Simulation summary

Task: estimate the DFT-PBE result for trigonal Hg3SSeTe in P3m1, #156 (remark: doubtful).
Answer: lattice constant c 10.95 Å

Task: estimate the DFT-r2SCAN result for tetragonal Zn3CaO4 in I-42m, #121 (-0.5% [100] uniaxial strain).
Answer: lattice constant c 9.158 Å, density 4.776 g/cm³, mean distance to the nearest neighbour 2.010 Å, shortest distance from Zn to its first shell of neighbours 1.974 Å and longest distance from Zn to its first shell of neighbours 1.992 Å

Q: What does DFT-PBE give for WMoO6 in P4/n (remark: doubtful)?
A: The lattice constant c is 8.238 Å.

Task: estimate the DFT-PBEsol result for Sn2Si3C5 in R3m (+2% biaxial strain in the (10-10) plane).
Answer: lattice constant c 41.19 Å, density 4.918 g/cm³, mean distance to the nearest neighbour 1.946 Å, shortest distance from Si to its first shell of neighbours 1.871 Å, longest distance from Si to its first shell of neighbours 2.010 Å and strain normal to the (10-10) plane -0.875 %

Q: What does DFT-PBEsol give for PtRhAl4 in P4/mmm (+1.5% uniaxial strain along [100])?
A: The lattice constant c is 5.532 Å, the density is 6.548 g/cm³, the mean distance to the nearest neighbour is 2.548 Å, the shortest distance from Pt to its first shell of neighbours is 2.562 Å, the longest distance from Pt to its first shell of neighbours is 2.766 Å and the mean transverse strain is -0.213 %.

Task: estimate the DFT-PBEsol result for cristobalite-like germanium diselenide in I-42d, #122 (-0.8% [100] uniaxial strain).
Answer: lattice constant c 9.684 Å, density 4.782 g/cm³, mean distance to the nearest neighbour 2.377 Å, shortest distance from Ge to its first shell of neighbours 2.377 Å, longest distance from Ge to its first shell of neighbours 2.377 Å and mean transverse strain 0.146 %
When unstrained GeSe2 (I-42d) is measured, a = 5.731, c = 9.691 Å (powder X-ray diffraction). When unstrained GeSe2 (orthorhombic) is measured, the density is 4.345 g/cm³.

Q: What does DFT-r2SCAN give for rhombohedral GaAuNI in R3m, #160 (remark: doubtful: two programs disagree under PBEsol)?
A: The lattice constant c is 30.55 Å.

Q: What does DFT (LDA) give for rhombohedral NbTa2N3 in R32, #155 ((10-10) in-plane biaxial strain of +1.6%)?
A: The lattice constant c is 8.693 Å, the density is 12.80 g/cm³, the mean distance to the nearest neighbour is 2.216 Å, the shortest distance from Nb to its first shell of neighbours is 2.224 Å, the longest distance from Nb to its first shell of neighbours is 2.244 Å and the strain normal to the (10-10) plane is -0.899 %.

Q: What does DFT-PBEsol give for trigonal MoTaN2 in P-3m1, #164 ((10-10) in-plane biaxial strain of -0.8%)?
A: The lattice constant c is 5.685 Å, the density is 12.56 g/cm³, the mean distance to the nearest neighbour is 2.173 Å, the shortest distance from Ta to its first shell of neighbours is 2.188 Å, the longest distance from Ta to its first shell of neighbours is 2.190 Å and the strain normal to the (10-10) plane is 0.624 %.

Q: What does DFT-PBE give for InGa2AlO6 in R3 (-3% uniaxial strain along [1-100])?
A: The lattice constant c is 13.92 Å, the density is 6.027 g/cm³, the mean distance to the nearest neighbour is 1.938 Å, the shortest distance from Al to its first shell of neighbours is 1.899 Å, the longest distance from Al to its first shell of neighbours is 1.972 Å and the mean transverse strain is 0.979 %.

Q: What does DFT-PBE give for Sr2ZrTiO6 in I4/m (+1.5% biaxial strain in the (110) plane)?
A: The lattice constant c is 8.279 Å, the density is 5.066 g/cm³, the mean distance to the nearest neighbour is 2.134 Å, the shortest distance from Zr to its first shell of neighbours is 2.088 Å, the longest distance from Zr to its first shell of neighbours is 2.123 Å and the strain normal to the (110) plane is -0.860 %.

Q: What does DFT-PBE give for tetragonal strontium copper tungstate in I4/m, #87 (+1.5% [100] uniaxial strain)?
A: The lattice constant c is 8.523 Å, the density is 6.691 g/cm³, the mean distance to the nearest neighbour is 2.087 Å, the shortest distance from Cu to its first shell of neighbours is 2.015 Å, the longest distance from Cu to its first shell of neighbours is 2.024 Å and the mean transverse strain is -0.682 %.
When unstrained Sr2CuWO6 (I4/m) is measured, a = 5.428, c = 8.413 Å (powder XRD).

Q: What does DFT-PBEsol give for hexagonal LaH2F in P6/mmm, #191 (-0.8% [11-20] uniaxial strain)?
A: The lattice constant c is 4.611 Å, the density is 3.905 g/cm³, the mean distance to the nearest neighbour is 2.338 Å, the shortest distance from La to its first shell of neighbours is 2.306 Å, the longest distance from La to its first shell of neighbours is 2.388 Å and the mean transverse strain is 0.132 %.

Q: What does r2SCAN+D3(BJ) give for H3TeCCl3 in P21/c?
A: The lattice constant c is 10.60 Å, the density is 2.800 g/cm³, the mean distance to the nearest neighbour is 1.749 Å, the β of the conventional cell is 120.8 °, the shortest distance from Cl to its first shell of neighbours is 2.381 Å and the longest distance from Cl to its first shell of neighbours is 2.971 Å.

Q: What does DFT-PBEsol give for Si3Ge2Sn in P3m1 (-1.2% biaxial strain in the (10-10) plane)?
A: The lattice constant c is 9.784 Å, the density is 4.246 g/cm³, the mean distance to the nearest neighbour is 2.411 Å, the shortest distance from Ge to its first shell of neighbours is 2.423 Å, the longest distance from Ge to its first shell of neighbours is 2.537 Å and the strain normal to the (10-10) plane is 0.829 %.

Task: estimate the DFT-PBEsol result for wurtzite indium nitride in P6_3mc, #186 ((10-10) in-plane biaxial strain of -0.75%).
Answer: lattice constant c 5.673 Å, density 6.958 g/cm³, mean distance to the nearest neighbour 2.152 Å, shortest distance from In to its first shell of neighbours 2.152 Å, longest distance from In to its first shell of neighbours 2.159 Å and strain normal to the (10-10) plane 0.695 %
In experiments on unstrained InN (P63mc), a = 3.533, c = 5.692 Å. In experiments on unstrained InN (wurtzite, P63mc), the density is 6810 kg/m³ (300 K).